Calculations on PbFCl-type FLaSe in P4/nmm, no. 129 with PET-MAD-S 1.6 (machine-learned potential) yield an energy of formation of -3.36 eV/atom.
With DFT-PBEsol, we obtain for Cu$_2$MgO$_4$ in I4$_1$/amd, no. 141 an energy of formation of -1.10 eV/atom.
Calculations on Ba$_2$O$_6$SeZn in Fm$\bar{3}$m, no. 225 with DFT (r2SCAN) (remark: doubtful: the gap is so narrow that the bands may be crossed or inverted) yield a computed band gap of 0.14 eV.
Calculations on zincblende AsB (at 3 gigapascals) with hybrid DFT (HSE06) yield a computed band gap of 1.84 eV. Experiment gives AsB (cubic (zinc blende), F-43m) at ambient pressure a band gap of 1.82 eV (single crystal, 300 K, UV-visible absorption).
Calculations on chalcopyrite ZnGeAs2 in I-42d with PET-OMAD-S+D3(BJ) (machine-learned potential) (remark: without LO-TO splitting) yield a top optical phonon of 277 cm-1. In experiments on it, the highest zone-centre phonon is 276 cm⁻¹ (room-temperature micro-Raman).
With PBEsol+U, we obtain for high-cristobalite AlO$_4$P a volume of 17.7 Å³/atom. In the lab, AlO4P (P3121) shows a volume of 12.86 Å³/atom (diffraction).
Calculations on Sc2AgGa3 in Pmm2 (at 4 GPa) with vdW-DF3-opt1 yield a density of states within about 0.2 eV of the Fermi level of 0.559 states/eV per atom.
With SCAN+rVV10, we obtain for InNi$_2$Sn in P4/mmm, no. 123 (with the lattice vectors of PdNi$_2$Sn) a net moment of 0.00 μB/atom.